Computed values

[PBE] orthorhombic TiNiGe2(0 1 0) slab (Pmn2_1), d_slab = 11.5 Å (remark: doubtful: it includes the strain energy of another functional's geometry): surface energy = 1.11 J/m²
[HSE06@PBE] 2H-MoTe2 (P63/mmc): calculated widest gap near the Fermi level = 1.095 eV, calculated gap between filled and empty levels = 1.095 eV; vs lab value: band gap = 1.0 eV (indirect, bulk)
[PBE] trigonal SnSi3C2Ge2(11-20) slab (P3m1), d_slab = 7.3 Å (remark: doubtful: the gap is so narrow that the bands may be crossed or inverted): calculated band gap = 0.12 eV
[r²SCAN] monoclinic H4CoO2Cl2 (C2/m): largest spin moment on one atom = 2.664 μB; vs lab value: ordered moment = 3.3 μB (single crystal, for Co, neutron diffraction)
[r²SCAN] monoclinic Zr4CN3 (C2/m), neutral point defect C_N (site 2 of 2), 32 atoms/cell: density of states within about 0.4 eV of the Fermi level = 0.267 states/eV per atom
[PBE] Pd, (001) film, about 10 Å thick, with Au for the outermost Pd: density of states within about 0.2 eV of the Fermi level = 1.240 states/eV per atom
[r2SCAN+rVV10] orthorhombic Hf2VCN2(0 1 0) slab (Imm2), d_slab = 4.4 Å (remark: not the ground state; doubtful): density of states within about 0.2 eV of the Fermi level = 0.578 states/eV per atom
[PBE] orthorhombic Ta2AsP (Imm2), biaxial ε∥ = -1% on (001) ≡ {001}_tet: density of states within about 0.4 eV of the Fermi level = 0.198 states/eV per atom
[MACE-MPA-0 (machine-learned potential)] Pb3SnTe2S2 (P4/mmm): formation energy = -0.38 eV per atom
[PBE] Cs2NaBr3 (P-3m1), (11-20) surface, 7.1 Å film: calculated band gap = 3.60 eV
[HSE06] WZ aluminum arsenide: calculated smallest direct gap = 2.539 eV; vs lab value: AlAs (zinc blende, F-43m): smallest direct gap = 2.9 eV (photoresponse of surface barrier contact)
[SevenNet-0 (machine-learned potential)] orthorhombic Si3Ge (Imm2): formation energy = 0.00 eV per atom
[PW91] CaF2-type nickel disilicide: density of states within about 0.2 eV of the Fermi level = 0.290 states/eV per atom, mean Fermi velocity = 6.593 10⁵ m/s
[SevenNet-l3i5 (machine-learned potential)] tetragonal HfTiN2 (P4/mmm), neutral point defect Hf_Ti, biaxially strained by +2% in the (001) plane, supercell of 32 atoms, pure-element chemical potentials: formation energy = -0.16 eV
[PBE] galena (PbS) (Fm-3m): formation energy = -0.56 eV per atom; vs lab value: formation enthalpy = -0.5203 eV/atom (298 K)
[PET-OMat-S (machine-learned potential)] rhombohedral Hf2Zr2CN3 (R-3m), neutral point defect V_N (next to 6 Zr), relative to the pure elements, supercell of 32 atoms: formation energy = 3.42 eV
[RPBE] KO4Br (I41/a), (001) surface, 9.8 Å film: electron affinity = 3.89 eV
[PBE] rhombohedral CSi3(11-20) slab (R3m), d_slab = 8.3 Å (remark: doubtful: it includes the strain energy of another functional's geometry): surface energy = 0.87 J/m²
[r²SCAN] rhombohedral ScInN2 (R-3m): calculated widest gap near the Fermi level = 2.259 eV, calculated gap between filled and empty levels = 2.259 eV
[optB88-vdW] tetragonal Ta3Ga2 (P4/mbm), point defect Pb_Ga, 1-in-12 replacement: density of states within about 0.4 eV of the Fermi level = 0.372 states/eV per atom
[PBE] Na (Im-3m): bulk modulus = 8 GPa; vs lab value: bulk modulus = 6.6 GPa (isothermal)
[r²SCAN] TiTaAl4 (Amm2): density of states within about 0.2 eV of the Fermi level = 0.369 states/eV per atom
[r²SCAN] tetragonal Ca4PSbO (I4mm) (remark: doubtful: it includes the strain energy of another functional's geometry): formation energy = -1.86 eV per atom
[PBEsol] W2MoSi6 (C222), (001) surface, 6.6 Å film: mean distance to the nearest neighbour = 2.522 Å, distance between the film's outermost nuclei = 4.516 Å, shortest distance between two atoms = 2.440 Å
[PBEsol] ScInAlN3 (P3m1), (11-20) surface, 9.4 Å film: ionization energy = 4.24 eV
[HSE06@PBE] alpha-GeTe (R3m), (11-20) surface, 16.9 Å film: ionization energy = 4.95 eV
[LDA] PtTl2 (I4/mcm), neutral H interstitial, 24-atom cell: density of states within about 0.4 eV of the Fermi level = 0.424 states/eV per atom
[PBEsol] rhombohedral yttrium orthoaluminate (YAlO3) (R-3c), (11-20) face, d_slab = 5.3 Å: electron affinity = 2.32 eV
[PBE] HfSSe, free-standing 2D crystal: ionization energy = 5.94 eV
[PBEsol] HfCoSi (F-43m), (110) surface, 8.1 Å film: density of states within about 0.2 eV of the Fermi level = 0.750 states/eV per atom, largest spin moment on one atom = 0.000 μB
[PBEsol] HfZrSnSe6, neutral point defect V_Hf in a sheet, 36 atoms/cell (remark: doubtful: the moment doesn't fit the electron count, so bands are partly filled on this k-mesh): net spin moment of the cell = 1.5 μB, largest spin moment on one atom = 0.144 μB
[PBEsol] D023 zirconium trialuminide, point defect Hf_Zr, doped with 25% hafnium: density of states within about 0.4 eV of the Fermi level = 0.290 states/eV per atom